DFT-PBEsol predicts that ordered GeS0.5Se1.5 in C2, monoclinic ((001) plane strained biaxially by +2.4%) has a strain energy Es of 3.327 meV atom⁻¹ and a mean in-plane stress (negative in compression) of 0.887 GPa.
DFT-PBE predicts that TiRuIrAl intermetallic in P4mm, tetragonal has an atomic volume of 14.2 Å3/atom.
BLYP predicts that Au2CuIn intermetallic in P3m1, trigonal has a DOS near EF (about ±0.4 eV) of 0.298 states/eV per atom.
DFT-PBE predicts that gold palladium silicide (AuPdSi2) in Cmcm, orthorhombic has a DOS near EF (about ±0.2 eV) of 0.406 states/eV per atom.
DFT-r2SCAN predicts that SiC in P3m1, trigonal (remark: doubtful: it includes the strain energy of another functional's geometry) has a formation energy of -0.36 eV per atom. When SiC (β, cubic, F-43m) is measured, the formation enthalpy is -0.337 eV/atom (298 K).
DFT-PBE predicts that AsSe in Fm-3m, cubic has an atomic volume of 21.9 Å3/atom. Experimentally, AsSe (P21/c) has a volume of 26.63 Å³/atom (diffraction).
MACE-MPA-0+D3(BJ) (machine-learned potential) predicts that ordered Sn0.5Si0.5O2 in Cc, monoclinic (uniaxial [010] strain of +1.2%) has a strain energy Es of 0.273 meV atom⁻¹ and an applied uniaxial stress (σ > 0 for tension) of 0.437 GPa.
DFT-r2SCAN gives indium antimonide (InSb) in P4/mmm, tetragonal (initialized in the P4/mmm phase) a lattice parameter a of 3.342 Å, a lattice constant c of 4.946 Å, a volumetric mass density of 7.110 g/cc, a mean NN distance of 3.342 Å and a minimum In–neighbor distance d_min of 3.342 Å. When InSb (F-43m) is measured, the density is 5.789 g/cm³ (single crystal, 293 K).